DFT results

- rutile MgF2 (P4_2/mnm, #136), Ag(Mg), +1.5% (001) epitaxial strain, dopant fraction 1/8: DFT (LDA) calculated width of the largest electronic gap close to E_F 3.902 eV, calculated energy gap between occupied and unoccupied states 0.000 eV [experiment: undoped MgF2 (P42/mnm): band gap 12.4 eV (reflectance)]